Q: What does MACE-MPA-0 (machine-learned potential) give for Al2Ag2Se3S (C2, no. 5)?
A: The ΔE_f is -0.66 eV per atom.

Task: estimate the PBE+D3(BJ) result for SbSeI (Pnma, no. 62).
Answer: ΔE_f -0.48 eV per atom
Measurements on SbSeI (Pnma) find a formation enthalpy of -77.31 kJ/mol (powder, 298 K, electromotive force).

Q: What does PBEsol give for In3AlHg2Te8 (C2, no. 5)?
A: The hole eff. mass (directional harmonic avg.) is 0.148 mₑ and the enthalpy of mixing ΔH_mix from the I-4 end members HgAl2Te4 and HgIn2Te4 is 2.346 meV per atom.

Task: estimate the r2SCAN+D3(BJ) result for a neutral Zr vacancy (site 2 of 3) in Zr3PtS4Te4 (Pm) (24-atom cell, from the pure elements).
Answer: E_form 6.02 eV

Q: What does AM05 give for the point defect B_Ge (site 3 of 5) in SiGe5N8 (Pm, no. 6) (substituted fraction x = 1/10) (remark: doubtful: it includes the strain energy of another functional's geometry)?
A: The ΔE_sub is 0.44 eV.

Q: What does LDA give for the point defect Sb_Se in ZrSe2 (P-3m1, no. 164) (doped at 1 in 18, biaxially strained by +0.75% in the (0001) plane) (remark: doubtful: it includes the strain energy of another functional's geometry)?
A: The ΔE_sub is 2.23 eV.

Q: What does LDA give for a neutral Cu interstitial in Ge3Si7 (R3m) (30-atom cell)?
A: The calculated ε(lowest unoccupied) − ε(highest occupied) is 0.000 eV.

Task: estimate the PBE+D3(BJ) result for the neutral point defect Va_Sb in rhombohedral Sb2Se3 (R-3m, no. 166) (35-site supercell).
Answer: mean radial shift ⟨Δr⟩ of the defect's first neighbours (negative if inward) -0.003 Å and largest displacement magnitude among host-lattice atoms 0.123 Å

Task: estimate the r2SCAN result for the V2O5(010) surface (Pmmn, no. 59) (film thickness 11.6 Å).
Answer: calculated minimum direct band gap 1.506 eV
Experimentally, bulk V2O5 (Pmmn) has a smallest direct gap of 2.3 eV (powder, diffuse reflectance).

Task: estimate the MACE-MPA-0 (machine-learned potential) result for the point defect Re_Fe in α-Fe (substituted fraction x = 1/32).
Answer: ΔE_sub 0.13 eV

Q: What does r2SCAN+D4 give for the B1 MgO(110) surface (film thickness 10.5 Å)?
A: The CBM depth below vacuum is 2.11 eV.
In experiments on MgO (Fm-3m), the electron affinity is 0.85 eV.

Task: estimate the PBEsol result for the Cu3Au-type Pt3Mn(111) surface (film thickness 6.7 Å) (remark: doubtful).
Answer: spin polarization near the Fermi level 0.19 %

Q: What does B3LYP give for Sn substituting for Sb in In4SbAs3 (P-43m) (1 in 4) (remark: doubtful: the k-mesh, or the interpolation on it, may be too coarse)?
A: The calculated max. energy gap near E_F is 0.543 eV, the calculated ε(lowest unoccupied) − ε(highest occupied) is 0.543 eV, the net spin magnetic moment per cell is 3 Bohr magnetons and the maximum local spin moment is 0.386 Bohr magnetons.

Task: estimate the PBEsol result for PbSn3Cs4Br12 (Im-3m, no. 229).
Answer: ΔE_f -1.38 eV per atom

Q: What does r2SCAN give for the Al2GaInSb4(010) surface (Cm, no. 8) (film thickness 6.6 Å)?
A: The CBM depth below vacuum is 4.76 eV.

Q: What does PW91 give for the NiCoMn2(110) surface (P4/mmm, no. 123) (film thickness 4.0 Å)?
A: The workfunction is 4.41 eV.

Task: estimate the PBEsol result for Co7Fe (P-6m2, no. 187).
Answer: maximum local spin moment 2.398 Bohr magnetons

Task: estimate the PBE result for the A-Gd2O3(0001) surface (film thickness 17.9 Å).
Answer: ionisation energy 5.87 eV

Task: estimate the B3LYP result for the point defect As_Se in Zn2SSe (P3m1, no. 156) (11.1% As-doped, under +3% (0001) epitaxial strain).
Answer: net spin magnetic moment per cell 1 Bohr magnetons and maximum local spin moment 0.213 Bohr magnetons

Q: What does r2SCAN+D3(BJ) give for the point defect Sb_Sn (site 2 of 2) in Sn2TiS3Se3 (P3m1, no. 156) (substituted fraction x = 1/8) (remark: doubtful: the moment doesn't fit the electron count, so bands are partly filled on this k-mesh)?
A: The net spin magnetic moment per cell is 0.562 Bohr magnetons and the maximum local spin moment is 0.076 Bohr magnetons.

Task: estimate the mBJ result for TlInBi2F8 (Cm) (remark: doubtful).
Answer: hole eff. mass (directional harmonic avg.) 3.175 mₑ

Q: What does PET-MAD-S 1.6 (machine-learned potential) give for the Ru2TaTi(110) surface (P4/mmm, no. 123) (film thickness 8.7 Å)?
A: The γ_surf is 2.46 J/m².

Task: estimate the r2SCAN+rVV10 result for the point defect Hg_Sb in Bi3SbSeTe5 (P1, no. 1) (substituted fraction x = 1/4).
Answer: ΔE_sub 0.53 eV

Task: estimate the PBEsol result for the neutral point defect Va_N (next to 1 Al and 3 In) in InAlN2 (R3m, no. 160) (28-site supercell).
Answer: mean radial shift ⟨Δr⟩ of the defect's first neighbours (negative if inward) -0.072 Å and largest displacement magnitude among host-lattice atoms 0.222 Å